Q: What does DFT-PBEsol give for MnCo2Pt5 (Cmmm, No. 65)?
A: The density of states within about 0.2 eV of the Fermi energy is 1.043 states/eV per atom, the DOS spin polarization near EF is -5.21 % and the largest local spin magnetic moment μ_spin is 3.493 μB.

Task: estimate the rev-vdW-DF2 result for Mn2IrNi3Ga2 (P-4m2, No. 115).
Answer: density of states within about 0.2 eV of the Fermi energy 0.547 states/eV per atom, DOS spin polarization near EF -12.73 % and largest local spin magnetic moment μ_spin 3.289 μB

Q: What does DFT-r2SCAN give for TaMo2Ni (R-3m)?
A: The heat of formation is 0.33 eV atom⁻¹.

Task: estimate the DFT-HSE06 result for Au3POSe3 (Cm).
Answer: density of states within about 0.2 eV of the Fermi energy 0.026 states/eV per atom

Q: What does DFT-HSE06 give for InGaV2O8 (P-1, No. 2)?
A: The calculated band-gap energy is 3.30 eV.

Q: What does MACE-MPA-0 (machine-learned potential) give for NiGe2 (Cmce) (-1% biaxial strain in the (010) plane)?
A: The atomic volume is 15.2 Å^3/atom.

Q: What does DFT-r2SCAN give for Ni4Cu3 (I4/mmm, No. 139) ((001) biaxial strain, ε = +0.75%)?
A: The cell length a is 2.501 Å, the cell length c is 24.49 Å, the mass per unit volume is 9.226 g/cm3, the mean nearest-neighbour distance is 2.455 Å, the minimum distance from Cu to its nearest neighbors is 2.501 Å and the longest Cu–X distance (X = first-shell neighbor) is 2.532 Å.

Task: estimate the DFT-PBEsol result for AgTlO2 (R-3m, No. 166).
Answer: bulk modulus B0 102 GPa

Q: What does DFT-r2SCAN give for NaTiSe2 (C2/c, No. 15)?
A: The atomic volume is 23.4 Å^3/atom.

Q: What does DFT-r2SCAN give for La2AsN (P4/mmm, No. 123) (under uniaxial strain of -1.2% in the [110] direction)?
A: The average transverse strain is 0.219 %.

Q: What does rSCAN give for SrPdBr6 (R-3, No. 148)?
A: The calculated direct band gap is 1.096 eV.

Q: What does DFT-HSE06 give for Li2AgSb (Amm2, No. 38)?
A: The density of states within about 0.2 eV of the Fermi energy is 0.202 states/eV per atom and the average vF is 3.943 10⁵ m/s.

Q: What does DFT-r2SCAN give for CuSnSb (F-43m, No. 216)?
A: The VRH shear modulus G is 14.48 GPa, the aggregate Young's modulus Y (VRH) is 40.65 GPa, the c11 is 122.7 GPa, the c12 is 44.41 GPa, the c44 is 6.32 GPa and the ν (Hill average) is 0.404.

Q: What does r²SCAN+rVV10 give for CrSCl (Pmmn, No. 59) ((001) biaxial strain, ε = +1%)?
A: The magnetization M is 1.00 μB/atom.

Q: What does DFT-r2SCAN give for Zr3In2S6 (C2/m, No. 12) (-2.25% biaxial strain parallel to (010), zero out-of-plane strain)?
A: The mean nearest-neighbour distance is 2.652 Å, the minimum distance from S to its nearest neighbors is 2.573 Å and the longest S–X distance (X = first-shell neighbor) is 2.597 Å.

Q: What does PBEsol+DMFT give for Fe13Ir3 (P4/mmm, No. 123)?
A: The largest lasting magnetic moment of any d shell in the paramagnetic regime is 2.324 μB and the max. d-shell μ_inst is 2.635 μB.

Q: What does DFT-PBEsol give for Ag5BiO5 (C2/m, No. 12) ((001) biaxial strain, ε = +0.8%)?
A: The calculated band-gap energy is 0.00 eV.

Q: What does rMS-RPBEl give for Hf2Pd3Ag (P4mm)?
A: The heat of formation is -0.71 eV atom⁻¹.

Q: What does r²SCAN+D3(BJ) give for ZrTiSe2Te2 (P3m1, No. 156) (pressure: 4.5 GPa)?
A: The density of states within about 0.2 eV of the Fermi energy is 0.302 states/eV per atom.

Task: estimate the PBEsol+U+SOC result for Eu2SiN2O2 (P-3m1) (at 2 GPa).
Answer: largest local spin magnetic moment μ_spin 5.881 μB and maximum absolute m_orb over all atomic sites 1.366 μB

Task: estimate the DFT-PBEsol result for ZnAg2SnS4 (I222, No. 23).
Answer: atomic volume 21.5 Å^3/atom

Q: What does MACE-MPA-0 (machine-learned potential) give for Cd4HgSe2Te3 (R3m, No. 160) (under uniaxial strain of +3.6% in the [11-20] direction)?
A: The atomic volume is 34.5 Å^3/atom.

Q: What does DFT-PBEsol give for FeCo7 (Fm-3m, No. 225)?
A: The magnetization M is 1.72 μB/atom.

Task: estimate the MACE-MPA-0 (machine-learned potential) result for CuFeBr2I2 (P1, No. 1) ((001) biaxial strain, ε = +2%).
Answer: atomic volume 37.9 Å^3/atom

Task: estimate the DFT-r2SCAN result for Pb2Sn4MgCdTe8 (Fmmm, No. 69).
Answer: mass per unit volume 6.705 g/cm3, mean nearest-neighbour distance 3.098 Å, cell length a 8.908 Å, cell parameter along the b axis 12.73 Å, cell length c 17.88 Å and avg. NN distance at the Mg site (6 neighbors) 3.044 Å

Task: estimate the LDA (VWN) result for Ag2SnCl6 (R-3, No. 148).
Answer: calculated band-gap energy 1.63 eV

Q: What does r²SCAN+D3(BJ) give for C18H8N4O2 (C2/m, No. 12)?
A: The atomic volume is 9.6 Å^3/atom.
In the lab, it shows a volume of 10.04 Å³/atom (296 K, diffraction).

Task: estimate the GW (G0W0 from r²SCAN) result for In7Te10 (R32, No. 155) (pressure: 4.5 GPa).
Answer: calculated direct band gap 1.763 eV

Q: What does DFT-HSE06 give for IrBiS (P213, No. 198) (under uniaxial strain of -3.6% in the [001] direction)?
A: The average electron effective mass is 0.96 mₑ.

Q: What does DFT (LDA) give for PbGe3Te4 (R3m)?
A: The calculated band-gap energy is 0.50 eV.

Task: estimate the DFT-r2SCAN result for As4Te3 (R-3m, No. 166) (+1.6% biaxial strain parallel to (0001), zero out-of-plane strain).
Answer: mean nearest-neighbour distance 2.801 Å, minimum distance from Te to its nearest neighbors 2.833 Å and longest Te–X distance (X = first-shell neighbor) 3.000 Å

Q: What does r²SCAN+D3(BJ)-ATM+SOC give for BaSr2Mg3O6 (C2, No. 5)?
A: The calculated band-gap energy is 3.71 eV.